Simulation summary

PtAu (P-6m2), (11-20) surface, 9.7 Å film
functional: WC
remark: doubtful
density of states within about 0.2 eV of the Fermi energy: 0.656 states/eV per atom

hcp Hf (P63/mmc), (10-10) surface, 10.9 Å film
functional: revPBE
density of states within about 0.2 eV of the Fermi energy: 1.262 states/eV per atom

Al3GaH12 (R-3m)
functional: DFT (PBE)
remark: doubtful
average distance d_avg from Ga to the 6 nearest atoms: 1.742 Å

ZnCdO2 (P4/mmm)
functional: DFT (PBEsol)
formation energy per atom: -1.10 eV per atom

Ge7Si3 (Cm), neutral germanium vacancy (VGe) (site 1 of 4), 30-atom cell, Ge-rich
functional: LAK
remark: doubtful: it includes the strain energy of another functional's geometry
defect formation energy: 3.06 eV

RhCo (C2/m), (100) surface, 12.5 Å film
functional: DFT (PBEsol)
density of states within about 0.2 eV of the Fermi energy: 1.395 states/eV per atom
spin polarization near E_F: -3.75 %
maximum local spin moment: 1.872 μB

MnC2O6 (P21/c)
functional: PET-OMat-S+D3(BJ) (machine-learned potential)
V/N: 14.5 Å³/atom
measured: MnC2O6 (C2/c): volume 14.68 Å³/atom (diffraction)

Mg2GeSiO6 (R3)
functional: PBE+D3(BJ)
harmonic mean of the directional hole effective masses: 2.259 mₑ

CdMnS2 (Pmn21), (100) surface, 8.2 Å film
functional: SevenNet-l3i5 (machine-learned potential)
surface energy: 0.32 J/m²

WTaSe3Te (P3m1), neutral Te interstitial, 24-atom cell, from the pure elements
functional: vdW-DF-cx
remark: doubtful: it includes the strain energy of another functional's geometry
defect formation energy: 3.65 eV

Ga2In3As5 (R3m), (11-20) surface, 4.2 Å film
functional: DFT-LDA
remark: doubtful: it includes the strain energy of another functional's geometry
surface energy: 0.57 J/m²

SiGe2N4 (I-42d)
functional: DFT (PBE)
highest Gamma-point phonon wavenumber of the calculated cell: 874.1 cm-1
energy of mixing ΔE_mix (reference states: Si3N4 and Ge3N4, both in space group I-43d): -3.603 meV per atom